Computed values

At the HSEsol level, spinel FeCr$_{2}$O$_{4}$ shows a formation enthalpy of -2.24 eV/atom. As measured, it has a formation enthalpy of -1446 kJ/mol (298 K). According to DFT-LDA, the Pd-Zr-Ga compound Pd$_{2}$ZrGa (Fm-3m, cubic) has a formation enthalpy of -0.76 eV/atom. At the rev-vdW-DF2 level, the gallium tin sulfide Ga$_{2}$Sn$_{2}$S$_{5}$ (Pna2$_{1}$, orthorhombic) shows a formation enthalpy of -0.65 eV/atom. At the DFT (PBE) level, Th3P4-type La$_{3}$Se$_{4}$ shows a formation enthalpy of -2.02 eV/atom. Measurements on it find a formation enthalpy of -1340 kJ/mol (298 K). At the B3LYP level, BiCdO$_{2}$Cl (P2$_{1}$/m, monoclinic) (remark: it relaxed far from the starting structure) shows a formation enthalpy of -1.28 eV/atom. According to r²SCAN0, the potassium tungsten oxide K$_{2}$WO$_{4}$ (C2/m, monoclinic) has a formation enthalpy of -2.31 eV/atom. Measurements on it find a formation enthalpy of -1510.3 kJ/mol, or -2.2362 eV/atom. At the DFT-LDA level, the neodymium aluminum germanide NdAlGe (I4$_{1}$md, tetragonal) shows a formation enthalpy of -0.74 eV/atom. At the RPBE level, monoclinic KClO$_{3}$ shows a formation enthalpy of -0.61 eV/atom. Experimentally, it has a formation enthalpy of -397.7 kJ/mol (298.15 K, National Bureau of Standards evaluation of thermochemical measurements). According to revPBE, RbSc(SeO$_{3}$)$_{2}$ (P6$_{3}$mc, hexagonal) has a formation enthalpy of -1.62 eV/atom. According to BLYP, Heusler Pd$_{2}$MnSn has a formation enthalpy of -0.26 eV/atom. At the rev-vdW-DF2 level, the cobalt phosphide CoP$_{2}$ (P2$_{1}$/c, monoclinic) shows a formation enthalpy of -0.60 eV/atom. At the vdW-DF3-opt2 level, the lithium calcium osmium oxide LiCa$_{3}$OsO$_{6}$ (R-3c, rhombohedral) shows a formation enthalpy of -2.50 eV/atom. At the DFT-LDA level, Na$_{2}$In$_{2}$GeSe$_{6}$ (Cc, monoclinic) shows a formation enthalpy of -0.64 eV/atom. At the vdW-DF-cx level, Ba$_{3}$Ho$_{2}$P$_{4}$S$_{16}$ (Pbcn, orthorhombic) shows a formation enthalpy of -1.25 eV/atom. According to optB86b-vdW, ZnBi2B2O7 (#32) has a formation enthalpy of -1.92 eV/atom. At the PET-MAD (a learned potential that was trained on r²SCAN), at its own relaxed structure and not DFT's level, CaC2-type LuC$_{2}$ (I4/mmm, tetragonal) shows a formation enthalpy of -0.29 eV/atom. Experiment gives it a formation enthalpy of -117 kJ/mol (298 K).